Computed values

1. ZnBa2O2Br2 in C2/m, #12: DFT-r2SCAN mass per unit volume 5.03 g/cm³, cohesion energy 4.39 eV atom⁻¹
2. RuSrF5 in C2/c, #15: DFT-r2SCAN mass per unit volume 4.04 g/cm³, energy above the convex hull of competing phases 52 meV/atom, cohesion energy 4.64 eV atom⁻¹
3. LiYFeH6 in F-43m: DFT-r2SCAN mass per unit volume 3.61 g/cm³, energy above the convex hull of competing phases -84 meV/atom, cohesion energy 3.25 eV atom⁻¹
4. GaInCs2H4 in P2_1/m, #11: DFT-r2SCAN high-frequency dielectric constant ε∞ (r2SCAN) 5.83
5. Cs2NiPdCl6 in Fm-3m: r²SCAN+U+rVV10 average volume per atom 24.5 Å3/atom
6. Rb3Cd2F7 in I4/mmm: DFT-HSE06 calculated energy gap 5.61 eV
7. NiBa2H5 in Pmn2_1, #31: DFT-r2SCAN enthalpy of formation -0.53 eV atom⁻¹
8. AlB2-type ScB2: DFT-PBE bulk elastic modulus 192 GPa [experimental value: bulk modulus 196 GPa (powder, high-pressure X-ray diffraction)]
9. MgErF5 in Immm, #71: DFT-HSE06 (remark: 4f levels left out) calculated Eg^dir 9.86 eV
10. Ta2NaKO6 in R3, #146: DFT-HSE06 calculated energy gap 6.17 eV
11. Zn2Cd2RbSb3 in P4mm, #99: r²SCAN+rVV10 magnetization M 0.00 μ_B/atom
12. FeTi4P in I422, #97: DFT-r2SCAN maximum on-site magnetic moment 1.74 μ_B, net magnetization 0.00 T, absolute value of the spin polarization at EF 0.0 %, energetic preference for ferromagnetism over the lowest-lying alternative ordering -8 meV per magnetic atom